DFT-PBEsol run on NaScO₂ (R3m) finished: V/N = 12 Å³ per atom [lab value: NaScO2 (R-3m): volume = 11.77 Å³/atom (diffraction)]
hybrid DFT (HSE06) run on MnAgGa (P63/mmc), on the lattice of MnCuGa finished: calculated band gap = 0.0 eV
hybrid DFT (HSE06) run on Zr2TaN3 (C2/m) finished: V/N = 11 Å³ per atom
RS-DDH run on Zn₂Hf₂S₅O (P1) finished: calculated band gap = 2.5 eV
DFT-PBEsol run on In2AlN3 (P63mc) finished: calculated Eg (direct) = 0.452 eV
PBEsol+SOC run on MnGaSn (I4mm), +1.5% equibiaxial strain in (001) finished: N(E) within ~0.4 eV of EF = 0.706 states/eV per atom, maximum spin magnetic moment on a single atom = 3.289 Bohr magnetons, magnitude of the largest atomic orbital magnetic moment = 0.036 Bohr magnetons
PET-MAD-S 1.6 (machine-learned potential) run on BaAlInSe₂Te₂ (Ama2) finished: S-wave velocity of the polycrystalline material = 1.633 km/s, elastic-constant Debye temperature TD = 166.6 K
hybrid DFT (HSE06) run on In₅Ga₂P₅As₂ (R3m), -1.5% equibiaxial strain in (0001) finished: V/N = 24 Å³ per atom
DFT (r2SCAN) run on MgPdO₃ (R-3) finished: V/N = 11 Å³ per atom
hybrid DFT (HSE06) run on Bi₂O₂S (P-3m1), -1% equibiaxial strain in (0001) finished: lattice constant a = 3.914 Å, c-axis lattice parameter = 6.835 Å, theoretical density = 8.828 g/cm3, average nearest-neighbour interatomic distance = 2.458 Å, minimum distance from Bi to its nearest neighbors = 2.334 Å, distance from Bi to its farthest first-shell neighbor = 2.364 Å
DFT (LDA) run on Hg₂AsI₂ (P-1) finished: V/N = 31 Å³ per atom
DFT (r2SCAN) run on rock-salt TiN (Fm-3m), +1% equibiaxial strain in (001) finished: (ρλ)_ab = 6.142 10⁻¹⁶ Ω m², bulk resistivity × MFP, c direction = 6.008 10⁻¹⁶ Ω m², strain energy = 4.109 meV/atom, mean in-plane normal stress in the tension-positive convention = 6.652 GPa
DFT-PBEsol run on Au₂S (Pn-3m), external pressure of 1 GPa finished: νH = 0.486, polycrystalline longitudinal sound velocity = 3.007 km/s, S-wave velocity of the polycrystalline material = 0.492 km/s, elastic-constant Debye temperature TD = 58.40 K
DFT (r2SCAN) run on MgCu₂SnSSe₃ (Cm) (remark: without LO-TO splitting) finished: highest optical phonon frequency at Γ = 333 cm-1
r2SCAN+D3(BJ) run on SnPtS₃Se (Cm), +1% strain applied along the [001] axis finished: strain energy = 0.891 meV/atom, uniaxial normal stress (compression negative) = 1.325 GPa
DFT (r2SCAN) run on Zr4CN (Cmmm), -1% biaxial strain in the (010) plane finished: N(E) within ~0.2 eV of EF = 0.559 states/eV per atom, strain energy = 3.998 meV/atom, mean in-plane normal stress in the tension-positive convention = -3.871 GPa